First-principles data

Formula, Symmetry, Case, Method, Remark, Result, experiment
GaAgSiO5, P1, -, r2SCAN, -, density ρ 4.43 g/cc; energy above the lowest-energy combination of other phases 76 meV/atom; atomisation energy per atom 4.84 eV atom⁻¹; Fermi-level density of states 0.10 per eV per atom, -
Sn3Mn2Si4, I4/mmm, -, r2SCAN, -, net magnetization 0.00 μ_B/atom, -
FeV(BO3)2, P2/c, -, r2SCAN+U, -, bulk modulus B_0 200 GPa, -
V2NbO6, C2/m, -, r2SCAN+U, -, calculated minimum direct energy gap 1.06 eV, -
SnPdNi2O5, Pm, -, r2SCAN+U+rVV10, -, density ρ 7.19 g/cc; energy above the lowest-energy combination of other phases 86 meV/atom; Fermi-level density of states 0.09 per eV per atom, -
ZrCdNa2O4, P2/c, -, G0W0 with the Bethe-Salpeter equation (from r2SCAN), -, lowest direct exciton energy (G0W0+BSE) 4.41 eV, -
Co2O3, I-4m2, start: r²SCAN, spin-polarised G0W0@r2SCAN, -, energy of the lowest unoccupied d state above the CBM (G0W0 from r2SCAN) 0.00 eV, -
AlGaCuPN4, Pc, -, HSE06, -, calculated band gap 3.39 eV, -
Pd6NiAg3Se8 (110) surface, P1, -, r2SCAN, -, surface energy σ 0.68 J m-2, -
Bi3SbTe6, P21/m, (20-3) surface, r2SCAN+rVV10, may be polar, surface energy σ 0.26 J m-2, -
IrTaNbO7, Pna21, -, r2SCAN+rVV10, -, density ρ 8.33 g/cc; energy above the lowest-energy combination of other phases 58 meV/atom; atomisation energy per atom 6.63 eV atom⁻¹; Fermi-level density of states 0.16 per eV per atom, -
Be2Cu3O5, C2, -, r2SCAN+U, -, V/N 9.1 Å3/atom, -
Ru4C, P2/m, -, r2SCAN, -, net magnetization 0.00 μ_B/atom, -
LiFe2Pd3Al6, C2/m, -, "PBEsol+DMFT at 600 K with a fixed double counting, paramagnetic", -, "paramagnetic DMFT band gap 0.0 eV; largest unscreened (instantaneous) local moment along one axis within DMFT 1.91 μB; DMFT long-time local moment along one axis in the paramagnetic state, maximum over sites 1.27 μB", -
PtZr2Sb4, I4/mmm, -, r2SCAN+rVV10, -, enthalpy of formation -0.44 eV atom⁻¹, -
Ca3SiSe5, P21/m, -, r2SCAN, -, net magnetization 0.00 μ_B/atom, -
CuBS2, R3m, -, HSE06, -, calculated band gap 0.00 eV, "CuBS2 (I-42d): band gap 3.61 eV (powder, UV-Vis diffuse reflectance)"
W3RhYO12, R-3, -, r2SCAN, -, net magnetization 0.00 μ_B/atom, -
MnReGe2, P21, -, r2SCAN, -, enthalpy of formation -0.02 eV atom⁻¹, -
La2MgMoO6, P21/c, -, r2SCAN, -, enthalpy of formation -3.12 eV atom⁻¹, -
IrCoTi4, C2/m, -, r2SCAN, -, site magnetic moment (max.) 1.37 μB; J_s 0.10 T; abs((N_↑ − N_↓)/(N_↑ + N_↓)) at E_F 7 %; energetic preference for ferromagnetism over the lowest-lying alternative ordering 13 meV per magnetic atom, -
Fe3CoAl6, P4/mmm, -, r2SCAN, the magnetic order is undecided, site magnetic moment (max.) 2.22 μB; J_s 0.07 T; abs((N_↑ − N_↓)/(N_↑ + N_↓)) at E_F 14 %; energetic preference for ferromagnetism over the lowest-lying alternative ordering -48.4 meV per magnetic atom, -
PdV3Sb3, P1, -, r2SCAN+rVV10, -, enthalpy of formation -0.27 eV atom⁻¹, -
MoTaO4, P2/c, -, r2SCAN, -, density ρ 8.22 g/cc; atomisation energy per atom 6.65 eV atom⁻¹, -